First-principles data

We ran GGA-PBEsol on NaAgTaNbO6 in R3 and found that its volume is 13.0 Å³/atom.
We ran PET-MAD-S 1.6 (machine-learned potential) on yttrium scandium gallium nitride (YScGaN3) in P3m1 and found that its formation enthalpy is -1.40 eV atom⁻¹.
When PbSnSTe in Pmmn is calculated with GGA-PBE, the volume is 29.9 Å³/atom.
We ran GGA-PBE on calcium tin zirconium oxide (CaSnZr2O6) in Pmm2 and found that its me* is 0.65 m_e.
As measured, W0.5Mo0.5SSe (alloy, P63/mmc) has an optical gap of 1.74 eV (nanostructure, UV-Vis absorbance). We ran r²SCAN on ordered W0.5Mo0.5SSe in Pm (ε = +4.5% along [100], all other strain components zero) and found that its calculated E_gap is 0.77 eV.
When LaYAu2Bi4 intermetallic in P4mm (-1% strain applied along the [100] axis) is calculated with PET-OMat-S (machine-learned potential), the volume is 27.5 Å³/atom.
We ran GGA-PBEsol on MnCo3 in P4/mmm (-1% biaxial strain in the (001) plane) and found that its out-of-plane strain ε⊥ for the (001) orientation is 1.379 %.
When RuNiAl2 intermetallic in P4/mmm (-1% (001) biaxial strain) is calculated with GGA-PBEsol, the lowest zone-center optical phonon frequency (negative if imaginary) is 172.0 1/cm.
We ran revPBE on CaBe2Ge2-type SrPt2As2 and found that its D(E) averaged from about 0.2 eV below to about 0.2 eV above EF is 0.560 states/eV per atom.
When mercury fluoride (Hg2F) in P-3m1 (using the Ag2F cell parameters) is calculated with LDA (VWN), the D(E) averaged from about 0.2 eV below to about 0.2 eV above EF is 0.270 states/eV per atom and the Fermi-surface average of vF is 7.622 10⁵ m/s.
We ran rSCAN on bismuth antimonide (BiSb) in P6_3mc and found that its volume is 42.1 Å³/atom.
We ran GGA-PBE on Al2NP in Pmc2_1 (remark: doubtful) and found that its orientationally averaged electronic relative permittivity εr,∞ is 7.599 and its isotropically averaged refractive index n(λ → ∞) is 2.757.
When ordered In0.5Sc0.5N in P3m1 (using the InAlN2 cell parameters) is calculated with GGA-PBE, the me* is 0.28 m_e.
We ran Tersoff (force field) on wurtzite GaAs in P63mc (+2.4% uniaxial strain along [11-20]) and found that its strain-induced change in total energy is 3.807 meV per atom and its uniaxial stress (tension positive) is 2.208 GPa.
We ran GGA-PBE on Sc3BTl in Pm-3m and found that its B0 is 77 GPa.
We ran rigid-ion Morse (force field) on Ba2ZrTiO6 in Fm-3m (+1% uniaxial strain along [110]) and found that its lowest zone-center optical phonon frequency (negative if imaginary) is 117.9 1/cm.